First-principles data

Formula  Symmetry  System  Functional  Remark  Calculated energy gap [eV]  experimental value
wurtzite AlSb  -  +2.4% (0001) biaxial strain, out-of-plane dimension fixed  HSE06@PBE  -  1.25  unstrained AlSb (sphalerite, F-43m): band gap 1.58 eV (300 K, indirect)
wurtzite BeO  P63mc, no. 186  +1.12% shear deformation between [0001] and [11-20]  HSE  -  9.50  unstrained BeO (wurtzite, P63mc): band gap 10.5 eV (approximate value)
Pb2GeSn  P-4m2  -  GGA-PBEsol  -  0.00  -
TaNb3O8  Cmmm  -0.5% uniaxial strain along [001]  GGA-PBEsol  -  0.00  -
monoclinic Al4 As5 In2 P1  Cm, no. 8  -  GW (G0W0@PBE)  -  2.02  -
Ge1 Se1  -  sheet, uniaxial strain of +1.2% parallel to the shortest primitive vector  HSEsol  -  1.22  -
tetragonal Ni6 Sb1 Te2  I4mm, no. 107  +1.12% shear deformation between [001] and [100]  GGA-PBE  -  0.00  -
monoclinic Cd1 Mg5 O6  C2/m, no. 12  (001) plane strained biaxially by -0.75%  HSE06@PBE  -  4.63  -
B4Sb3P  P-43m  -  HSE03  -  1.23  -
tetragonal Ge1 Se1 Th1  I4/mmm, no. 139  uniaxial strain ε = +1.2% along [100]  r²SCAN  -  0.00  -
Bi1 Sb3 Te6  -  sheet  GGA-PBEsol  doubtful: the k-points may have missed a band edge, or a crossing of bands  0.71  -
monoclinic Co1 Cr1 Si2  P21, no. 4  +6.75% shear deformation between [001] and [010]  GGA-PBE  -  0.00  -
tetragonal Ge1 O6 Sr1 Ti2  P4/mmm, no. 123  under 6 GPa  GW (G0W0@PBE)  -  3.40  -
tetragonal As1 In1 O6 Pb2  P4/mmm, no. 123  in the Pb2InNbO6 lattice  DFT-LDA  -  0.00  -
monoclinic S3 Se1 Sn2  P21/m, no. 11  (001) plane strained biaxially by -1.5%  PBE0@PBE  -  2.13  -
trigonal Mo1 S3 Te1 W1  P3m1, no. 156  (0001) plane strained biaxially by +1%  PBE0@PBE  doubtful: the step to a band edge, which was taken from another method's bands, may not hold here  1.52  -
trigonal C2 Cs2 Pt1  P-3m1, no. 164  uniaxial strain ε = +3% along [0001]  GGA-PBE  -  1.53  -
trigonal Ge1 Si2  P3m1, no. 156  -  r²SCAN  -  0.74  -
tetragonal Ga1 O6 Sr2 Ta1  P4/mbm, no. 127  -  r²SCAN  -  2.08  -
Mo1 Te2  -  sheet, in-plane strain: +1.2%, biaxial  r²SCAN  -  1.03  -
Ge4Si  C2/m  -  HSE06@PBE  -  0.76  Ge0.8Si0.2 (alloy, Fd-3m): band gap 0.86 eV (single crystal)
SnSi7  P-43m  +1.5% uniaxial strain along [110], other dimensions held  GLLB-SC  -  0.44  -
orthorhombic O8 Ti3 Zr1  Cmmm, no. 65  -  GGA-PBE  -  1.94  -
orthorhombic Be3 O4 Zn1  Amm2, no. 38  -  GGA-PBE  -  3.54  -
trigonal Ga1 Ge2 Sb1 Se5  P3m1, no. 156  -  rVV10  doubtful: the gap is so narrow that the bands may be crossed or inverted  0.04  -
orthorhombic Ge1 O6 Si2  C222, no. 21  uniaxial strain ε = +3% along [001]  GGA-PBE  -  4.71  -
La2Au2SnAs  P-6m2  -1% biaxial strain in the (0001) plane  GGA-PBEsol  -  0.00  -
trigonal B2 C2 In1 Na1  P-3m1, no. 164  under 6 GPa  GGA-PBE  -  0.00  -
hexagonal C1 F1 K1 O3 Sr1  P-6m2, no. 187  (11-20) plane strained biaxially by +2%  PBE0@PBE  -  6.50  unstrained C1 F1 K1 O3 Sr1 (P-6m2): optical gap 6.36 eV (single crystal, UV transmission cut-off wavelength)
trigonal Ga1 N3 Sc1 Y1  P3m1, no. 156  -3.6% (0001) biaxial strain, out-of-plane dimension fixed  GW (G0W0@PBE)  -  1.32  -
tetragonal Cu1 Mn1 Sb1  I-4m2, no. 119  uniaxial strain ∥ [100]: -4.5%, transverse dimensions constant  GGA-PBE  -  0.00  unstrained Cu1 Mn1 Sb1 (F-43m): band gap 0 eV (a metal, no gap)
rhombohedral Bi1 O3 Ru1  R3m, no. 160  -  GGA-PBEsol  -  0.00  -